Calculated properties

CaSrNF (R3m) / HSE06@PBE / calculated band gap 2.94 eV
ZnSnN2 (P-6m2) / LDA / formation energy from the elements 0.40 eV per atom
ordered Cs0.5Rb0.5H (P4/mmm) / PBE+SOC / lowest Γ-point phonon frequency excluding acoustic modes (imaginary reported as negative) 48.03 1/cm
LiNb2O5 (Cmmm), +1.5% uniaxial strain along [010] / MACE-MPA-0 (machine-learned potential) (remark: doubtful: it relaxed to a cell whose proportions differ from the given one's by over 8%) / elastic strain energy 0.582 meV/atom / uniaxial tensile stress (negative in compression) 0.968 GPa
Hf2TaNi2Si3 (Cm) / GGA-PBEsol / DOS within ~0.4 eV of E_F 0.439 states/eV per atom
CPH6F, 2D sheet / HSEsol (remark: doubtful) / E_vac − E_VBM 7.59 eV
TiNbVN3 (P3m1) / MS2 / calculated band gap 0.00 eV
Pb2CGe (P-4m2) / LDA / calculated band gap 0.00 eV
tetragonal CuI, +2% uniaxial strain along [110], other dimensions held / PET-OMAD-S+D3(BJ) (machine-learned potential) (remark: without LO-TO splitting) / highest optical phonon frequency at Γ 172 1/cm; vs experimental value: unstrained CuI (F-43m): highest zone-centre phonon = 133 cm⁻¹ (single crystal, 80 K, Raman)
HgVSbO4 (P4322) / r²SCAN / magnetic moment 0.00 Bohr magnetons per atom
rock-salt TaC (Fm-3m) / r²SCAN+rVV10 / volume per atom 11.0 Å^3/atom; vs experimental value: volume = 11.04 Å³/atom (diffraction)
Li6TiMn2F18 (P-3m1) / PBE+U / volume per atom 10.9 Å^3/atom
LiFeSiO4 (Pnma) / PBE+U / formation energy from the elements -2.55 eV per atom
ordered Sn0.5Ge0.5S (P4/mmm) / GGA-PBE / formation energy from the elements -0.29 eV per atom
ReSSe (P-6m2) / optB88-vdW / DOS within ~0.2 eV of E_F 1.046 states/eV per atom
Nb2WO6 (P42/mnm) / HSE / calculated band gap 0.00 eV